Calculations on HfPdNiGa (F-43m, #216) with rMS-RPBEl yield a volume of 15.0 Å³/atom. Calculations on NbWZr2S8 (P3m1, #156) with rVV10 yield a volume of 21.1 Å³/atom. In the lab, Nb3B4 (Immm) shows a volume of 10.97 Å³/atom (diffraction). Calculations on Nb3B4 (Immm, #71) with hybrid DFT (HSE06) yield a volume of 10.3 Å³/atom. Calculations on CrHf2Pd (Fm-3m, #225) with DFT-PBEsol yield a volume of 16.5 Å³/atom. Calculations on Fe2PdPtTe8 (C2/m) with PET-OMat-S (machine-learned potential) yield a volume of 24.5 Å³/atom. Calculations on CsMnC3N3 (Fm-3m) with SevenNet-0 (machine-learned potential) yield a volume of 16.3 Å³/atom. In experiments on SiSe2 (Ibam), the volume is 28.28 Å³/atom (diffraction). With r2SCAN+D3(BJ), we obtain for SiSe2 (P-3m1, #164) a volume of 21.4 Å³/atom. In experiments on unstrained TaN (P-6m2), the volume is 10.78 Å³/atom (diffraction). With MACE-MPA-0 (machine-learned potential), we obtain for theta-TaN (-2.4% biaxial strain in the (10-10) plane) a volume of 10.5 Å³/atom. With PET-OMat-S (machine-learned potential), we obtain for HfTaMo2O8 (C2/m, #12) a volume of 12.4 Å³/atom. Calculations on ordered Hf0.5Zr0.5Ag4 (C2/m, #12) with DFT (r2SCAN) yield a volume of 18.0 Å³/atom. Calculations on CoNi (Pmma) with DFT-PBEsol yield a volume of 10.4 Å³/atom. Calculations on Fe5Pt3 (C2/m, #12) with DFT-PBEsol yield a volume of 13.0 Å³/atom. Calculations on Sn6PdSe2 (P-62m, #189) with hybrid DFT (HSE06) yield a volume of 25.2 Å³/atom. Calculations on Ti4FeCo3 (P4/mmm, #123) with DFT-PBEsol yield a volume of 12.6 Å³/atom. With MACE-MPA-0 (machine-learned potential), we obtain for TaNbCN (C2/m, #12) a volume of 11.2 Å³/atom. When unstrained TaS2 (Fmm2) is measured, the volume is 35.06 Å³/atom (diffraction). With rev-vdW-DF2, we obtain for 6R-TaS2 (-0.8% uniaxial strain along [1-100]) a volume of 18.9 Å³/atom.